* L21 Co2FeAl, on the lattice of Co2FeSi: r²SCAN average Fermi velocity 6.920 10⁵ m/s, max. atomic spin moment m_s 2.902 μB; vs experiment: CoFe0.5Al0.5 (Pm-3m): ordered moment = 2.68 μB (film, 10 nm, for Fe, 300 K, XMCD sum rules)
* rhombohedral Sc2LaAlO6 (space group R3, rhombohedral), at 6 GPa: PBE (remark: doubtful) CBM effective mass 1.34 m₀
* trigonal SnGeSSe3 (space group P3m1, trigonal), -0.8% biaxial strain in the (0001) plane: r2SCAN+D3(BJ) computed E_g (direct) 0.784 eV
* AgInOSe (space group P3m1): LDA DOS within ~0.2 eV of E_F 0.480 states/eV per atom